Q: What does HSE06 give for KVI3 (space group P63/mmc) (remark: not the ground state)?
A: The calculated E_gap is 3.30 eV.

Q: What does r2SCAN+D3(BJ) give for Te2O3F2 (space group P-1) (+2% biaxial strain in the (001) plane)?
A: The calculated E_gap is 3.89 eV.

Task: estimate the HSE06 result for Be5CdS5Se (space group #156).
Answer: calculated E_gap 2.86 eV

Q: What does HSE12 give for Sn5GeSi3C (space group #8) (-3% biaxial strain in the (001) plane)?
A: The calculated E_gap is 0.00 eV.

Q: What does PBEsol give for AgCu5Pt2 (space group #139)?
A: The calculated E_gap is 0.00 eV.

Q: What does HSE06 give for IrCa2H5 (space group #107)?
A: The calculated E_gap is 1.60 eV.

Task: estimate the HISS result for Cu2SrMg (space group #194).
Answer: calculated E_gap 0.00 eV

Q: What does r2SCAN+SOC give for ordered PbSe0.25S0.75 (space group #221) (remark: doubtful: the gap is so narrow that the bands may be crossed or inverted)?
A: The calculated E_gap is 0.07 eV.

Q: What does PBEsol give for CrN2 (chromium dinitride) (space group #187)?
A: The calculated E_gap is 0.64 eV.

Task: estimate the TM result for In4NAs3 (space group #160).
Answer: calculated E_gap 0.00 eV

Task: estimate the DD-RSH-CAM result for chalcopyrite silver aluminum sulfide (space group #122).
Answer: calculated E_gap 3.69 eV
Experiment gives AgAlS2 (I-42d) a band gap of 3.13 eV (chalcopyrite).

Q: What does vdW-DF2 give for Co2MoTa (space group #65)?
A: The calculated E_gap is 0.00 eV.

Q: What does PBEsol+SOC give for FeV2 (space group #69)?
A: The calculated E_gap is 0.00 eV.

Task: estimate the LDA result for Nb2Ru2CN (space group Imm2).
Answer: calculated E_gap 0.00 eV

Task: estimate the AM05 result for MoW4Nb (space group #12) (at 6 GPa).
Answer: calculated E_gap 0.00 eV

Q: What does r2SCAN give for ordered Mg2RhSn0.5Ge0.5 (space group #187)?
A: The calculated E_gap is 0.00 eV.

Task: estimate the HSEsol result for CaBiO2Cl (space group Cmcm).
Answer: calculated E_gap 4.49 eV

Task: estimate the LDA result for YHgOSe (space group #5) (on the lattice of HgBiOSe).
Answer: calculated E_gap 1.15 eV

Task: estimate the HISS result for InTi3Si2 (space group #123) (on the lattice of Ti3InAl2).
Answer: calculated E_gap 0.00 eV

Task: estimate the HISS result for IrRu7 (space group #35).
Answer: calculated E_gap 0.00 eV

Q: What does LDA+U give for Mg2Al2Se3Te2 (space group P-3m1)?
A: The calculated E_gap is 1.68 eV.

Q: What does HSE12 give for Ga2Te5 (space group I4/m) (+2.25% uniaxial strain along [100], other dimensions held)?
A: The calculated E_gap is 1.86 eV.
Experiment gives Ga2Te5 (I4/m) a smallest direct gap of 1.36 eV (film, optical absorption corrected for scattering).

Task: estimate the HSE06 result for AlGeO3 (space group P-31m) (at 5 GPa).
Answer: calculated E_gap 5.44 eV

Q: What does RS-DDH give for Al3In4N7 (space group #160)?
A: The calculated E_gap is 1.59 eV.